Calculated properties

Crystal, Space group, System, Theory, Remark, Result, lab value
TaHfN, P4/nmm, -, MACE-MPA-0 (machine-learned potential), -, lowest optical phonon at the zone centre (negative if imaginary) 56.31 cm⁻¹, -
MgAu, Pm-3m, fixed LiAu cell, RPBE, -, density of states within about 0.2 eV of the Fermi level 0.268 states/eV per atom, -
perovskite caesium calcium fluoride, -, -, DFT-r2SCAN, -, bulk modulus 56 GPa, bulk modulus = 50.9 GPa (from measured elastic constants)
TaWSSe3, P3m1, [11-20] axis strained uniaxially by -3%, PBE+D3(BJ), -, calculated band gap 0.00 eV, -
NbMoN2, Imm2, -, MACE-MPA-0 (machine-learned potential), -, bulk modulus 383 GPa, -
KAu3S2, C2/m, ε_biax = -0.75% in the (001) plane, PBE+D3, -, mean electron mass 0.39 electron masses, -
ordered Ga0.5Al0.5As0.5Sb0.5, P3m1, -, DFT-r2SCAN, -, volume 25.8 Å³ per atom, -
ordered Cd0.75Zn0.25Se, Pm, -, DFT-r2SCAN, -, lowest optical phonon at the zone centre (negative if imaginary) 32.89 cm⁻¹, -
TiSnTaSe6, -, "nanosheet, fixed TiSnTaS6 cell", optB88-vdW, -, calculated band gap 0.00 eV, -
rock-salt yttrium monosulphide, -, -, DFT-PBEsol, -, "density of states within about 0.2 eV of the Fermi level 0.442 states/eV per atom; mean Fermi velocity 8.965 10⁵ m/s; Drude plasma energy (mean over directions) 6.965 eV; resistivity times mean free path, ρλ (mean over directions) 9.731 10⁻¹⁶ Ω m²", -
D023 zirconium trialuminide, -, external pressure of 7.5 GPa, DFT-r2SCAN, -, density of states within about 0.2 eV of the Fermi level 0.246 states/eV per atom; melting point 2247 K, ZrAl3 (I4/mmm) at ambient pressure: melting point = 1580 °C
Y2GaAlN4, P3m1, -, MACE-MPA-0 (machine-learned potential), -, volume 14.8 Å³ per atom, -
NiBe, Pm-3m, -, DFT-r2SCAN, -, density of states within about 0.2 eV of the Fermi level 0.443 states/eV per atom; mean Fermi velocity 4.262 10⁵ m/s, -
Ir4PtNi2Al, R-3m, fixed Co4PtNi2Al cell, optB88-vdW, -, density of states within about 0.2 eV of the Fermi level 1.038 states/eV per atom, -
Ta2O5, Pmmn, -1.5% biaxial strain in the (100) plane, r2SCAN+D3(BJ), -, mean electron mass 0.44 electron masses, -
CoCl2, -, "sheet, +0.5% uniaxial strain in its plane, at right angles to a shortest lattice vector", HSEsol, -, electron affinity 4.19 eV, -
ordered In0.25Ga0.25Al0.5N, Cm, ε_biax = +2% in the (001) plane, DFT-PBEsol, -, calculated band gap 1.56 eV, -
Co2PdSi6, P-3m1, -, PET-OMat-S (machine-learned potential), -, lowest optical phonon at the zone centre (negative if imaginary) 75.14 cm⁻¹, -
VMo2GeSi5, Cm, -, DFT-r2SCAN, -, density of states within about 0.2 eV of the Fermi level 0.324 states/eV per atom, -
ordered In0.4Ga0.6Sb, I-4m2, ε_biax = +0.8% in the (001) plane, DFT-PBEsol, doubtful, energy relative to the unstrained cell 0.579 meV/atom, -
Cs2O, R-3m, -1.5% uniaxial strain along [1-100], DFT-PBE, -, volume 39.0 Å³ per atom, unstrained Cs2O (R-3m): volume = 33.10 Å³/atom (diffraction)
chalcopyrite LiInS2, I-42d, -, PET-OMat-S (machine-learned potential), -, elastic constant C44 26.01 GPa; Poisson's ratio (Hill average) 0.295; longitudinal speed of sound in a polycrystal 4.265 km/s; transverse speed of sound in a polycrystal 2.299 km/s; elastic Debye temperature 267.4 K, -
MgZn3Se4, Pmm2, -, PBE+D3(BJ), without LO-TO splitting, top optical phonon 320 cm⁻¹, -
ordered Zn2Ge0.5Si0.5O4, P3m1, -, mBJ, -, mean electron mass 0.41 electron masses, -
L10 PdZn, P4/mmm, -0.8% uniaxial strain along [001], DFT-PBEsol, -, volume 13.7 Å³ per atom, unstrained PdZn (P4/mmm): volume = 14.06 Å³/atom (diffraction)
HfZr2NbO8, Pmm2, +0.8% uniaxial strain along [001], DFT-PBE, -, "energy relative to the unstrained cell 0.439 meV/atom; uniaxial stress, positive in tension 1.816 GPa", -
ordered In0.5Ga0.5S0.5Se0.5, P3m1, ε_biax = +2.4% in the (0001) plane, MACE-MPA-0+D3(BJ) (machine-learned potential), -, lowest optical phonon at the zone centre (negative if imaginary) 20.53 cm⁻¹, -
ordered Zr0.5Ti0.5CoP, P-4m2, -, PET-OMat-S+D3(BJ) (machine-learned potential), -, shear modulus (Hill average) 104.5 GPa; Young's modulus (Hill average) 264.4 GPa; elastic constant C11 329.2 GPa; elastic constant C12 117.7 GPa; elastic constant C13 113.9 GPa; elastic constant C33 335.2 GPa, -
ordered In0.5Ga0.25Al0.25P, P-4m2, -, DFT-HSE06, -, calculated band gap 1.89 eV, "In0.5Ga0.25Al0.25P (alloy, F-43m): band gap = 2.25 eV (disordered alloy, at direct-indirect crossover composition)"
Er2HoMn11C4, Cmmm, -, DFT-PBE, -, volume 12.2 Å³ per atom, -
NbMnCoAl, F-43m, -, DFT-PBE, -, shear modulus (Hill average) 112.3 GPa; Young's modulus (Hill average) 284.7 GPa; elastic constant C11 352.8 GPa; elastic constant C12 129.0 GPa; elastic constant C44 112.6 GPa; Poisson's ratio (Hill average) 0.267, -
WMo2, P-3m1, "under biaxial strain of +1% in the (0001) plane, other dimensions fixed", DFT-r2SCAN, -, lowest optical phonon at the zone centre (negative if imaginary) 176.5 cm⁻¹, -